* ordered In0.5Ga0.5N in P-4m2: PBE0 calculated smallest direct gap 1.991 eV [experimental value: In0.5Ga0.5N (alloy, wurtzite, P63mc): band gap = 1.75 eV (film, 295 K, optical absorption)]
* HfGe2Si3N8 in Cm: HSE06@PBE calculated smallest direct gap 2.867 eV
* CuPt-ordered GaP0.5As0.5 in R3m: PBE0 calculated smallest direct gap 2.297 eV [experimental value: GaP0.5As0.5 (alloy, F-43m): smallest direct gap = 2.04 eV (polycrystal, 1e+17 carriers per cm³, 300 K, electroreflectance)]
* SnSSe in Cm, +1.6% biaxial strain in the (001) plane, other dimensions held: HSE06@PBE calculated smallest direct gap 1.599 eV
* ordered Ga1.5Al0.5O3 in R3: r2SCAN meta-GGA calculated smallest direct gap 4.381 eV [experimental value: Ga1.5Al0.5O3 (alloy, monoclinic beta, C2/m): band gap = 5.15 eV (film, XPS energy loss onset)]
* γ-CuBr in F-43m: DFT (PBE) calculated smallest direct gap 0.267 eV [experimental value: band gap = 2.91 eV (zinc blende, 300 K)]
* ordered Mg0.5Zn0.5O in P4/mmm: GW (G₀W₀@PBE) calculated smallest direct gap 4.978 eV [experimental value: Mg0.5Zn0.5O (alloy, P63mc): band gap = 4.5 eV (film)]
* Sr4PdO6 in R-3c, on the lattice of Ca4PdO6: HSE06@PBE calculated smallest direct gap 3.373 eV
* ordered CuAl0.5Ga0.5O2 in P-3m1: PBEsol0 calculated smallest direct gap 4.378 eV
* ordered Zr0.5Ti0.5S2 in P-4m2, at 4 GPa: DFT (PBEsol) (remark: doubtful: the gap is so narrow that the bands may be crossed or inverted) calculated smallest direct gap 0.253 eV
* ordered W0.75Mo0.25S2 in Pmm2, -1.5% biaxial strain in the (010) plane, other dimensions held: optB88-vdW calculated smallest direct gap 1.331 eV [experimental value: W0.75Mo0.25S2 (alloy, P63/mmc): optical gap = 1.9 eV (1 layer, reflectance contrast at room temperature)]
* GeSi2N4 in P21/m, -1% uniaxial strain along [010]: HSE06@PBE calculated smallest direct gap 5.407 eV
* ordered Sn0.25Ge0.5Si0.25O2 in C2/m, +1.5% biaxial strain in the (001) plane: PBE0@PBE calculated smallest direct gap 4.601 eV
* Ge3Si3N8 in Pm: rSCAN calculated smallest direct gap 3.873 eV
* Ge2Bi2Te5 in Cm, -2.4% biaxial strain in the (001) plane: HSE06@PBE (remark: doubtful: the k-points may have missed a band edge, or a crossing of bands) calculated smallest direct gap 0.518 eV
* HfSnSe4 in P-3m1: rev-vdW-DF2 calculated smallest direct gap 0.896 eV
* rock-salt lead selenide: r2SCAN meta-GGA calculated smallest direct gap 0.671 eV [experimental value: smallest direct gap = 0.29 eV (rocksalt, 300 K)]
* Sc4Y3N7 in Cm: r2SCAN meta-GGA calculated smallest direct gap 0.905 eV
* rock-salt SrTe in Fm-3m, +2% uniaxial strain along [111]: GW (G₀W₀@PBE) calculated smallest direct gap 3.639 eV [experimental value: unstrained SrTe (Fm-3m): smallest direct gap = 3.6 eV (optical spectroscopy)]
* defect chalcopyrite cadmium gallium selenide, +1.5% biaxial strain in the (001) plane: r2SCAN meta-GGA calculated smallest direct gap 1.930 eV [experimental value: unstrained CdGa2Se4 (thiogallate, I-4): smallest direct gap = 2.32 eV (300 K, allowed transition, optical)]
* AuAlBr4 in Cmmm: r²SCAN+D3(BJ) calculated smallest direct gap 0.705 eV
* InAlO3 in P63/mmc: r2SCAN meta-GGA calculated smallest direct gap 3.339 eV
* InGaAl2N4 in P3m1, +1% biaxial strain in the (0001) plane: WC calculated smallest direct gap 1.236 eV
* K2PtC2 in P-3m1: GLLB-SC calculated smallest direct gap 2.466 eV
* LaCuSTe in P21/c, -1.5% biaxial strain in the (010) plane: r2SCAN meta-GGA calculated smallest direct gap 0.662 eV
* lutetium niobate (LuNbO4) in P21: revPBE calculated smallest direct gap 2.979 eV
* Cu2Ti3TeP6O24 in R3, +3% biaxial strain in the (0001) plane: PBE0+D3(BJ) calculated smallest direct gap 3.082 eV
* B2NP in R3m, -0.75% biaxial strain in the (0001) plane: GFN1-xTB (tight binding) calculated smallest direct gap 1.434 eV
* WMoSe2Te2 in P-6m2, +0.75% biaxial strain in the (0001) plane: B3PW91 (remark: doubtful: the step to a band edge, which was taken from another method's bands, may not hold here) calculated smallest direct gap 1.061 eV
* ZrTi3O8 in C222, +1.5% uniaxial strain along [001]: DFT (PBEsol) calculated smallest direct gap 2.191 eV
* ordered AlP0.25As0.5Sb0.25 in Cm: HSE06 hybrid DFT calculated smallest direct gap 1.678 eV
* ordered NaMg0.5Zn0.5As in P-4m2, +2% biaxial strain in the (001) plane, other dimensions held: HSE06@PBE calculated smallest direct gap 1.193 eV